Within DFT (r2SCAN), KPtAg (Imma, orthorhombic) is found to have an E_f of -0.16 eV/atom.
Ti3AlO (Pm-3m, cubic) (non-spin-polarized) was studied in DFT (r2SCAN), where its E_f equals -1.30 eV/atom.
Ti3Ir2PtGa3 (P-62m, hexagonal) was studied in DFT (r2SCAN), where its E_f equals -0.88 eV/atom.
CaTaN2 (R-3m) was studied in DFT (r2SCAN), where its E_f equals -1.42 eV/atom. As measured, it has a formation enthalpy of -643.7 kJ/mol (powder, high-temperature oxide melt drop solution calorimetry).
Sr2Y2Cu5Si (R3m, rhombohedral) was studied in DFT (r2SCAN), where its E_f equals -0.30 eV/atom.
NbC (P63/mmc, hexagonal) was studied in DFT (r2SCAN), where its E_f equals -0.62 eV/atom. Experiment gives NbC (Fm-3m) a formation enthalpy of -33.2 kcal/mol (298 K).
Lu3Al2F15 (P2/c, monoclinic) was studied in DFT (r2SCAN), where its E_f equals -4.13 eV/atom.
LaRu3Si2 (P6/mmm, hexagonal) was studied in DFT (r2SCAN), where its E_f equals -0.69 eV/atom.
LiTaH4 (I41/amd) was studied in DFT (r2SCAN), where its E_f equals -0.27 eV/atom.
Within DFT-PBEsol, RaSrSb (I4/mmm, tetragonal) is found to have an E_f of -0.85 eV/atom.
Nd3CuGeO7 (P63) was studied in DFT (r2SCAN), where its E_f equals -2.83 eV/atom.
NdRh3P (P4mm, tetragonal) was studied in DFT (r2SCAN), where its E_f equals -0.99 eV/atom.
Within r2SCAN+rVV10, YNiC2 (Amm2, orthorhombic) is found to have an E_f of -0.46 eV/atom.
Within r2SCAN+D4, α-HfNBr is found to have an E_f of -1.94 eV/atom.
Within DFT-PBEsol, CaTaB4 (P6/mmm, hexagonal) is found to have an E_f of -0.60 eV/atom.
MgS2 (Pa-3, cubic) was studied in DFT (r2SCAN), where its E_f equals -1.11 eV/atom.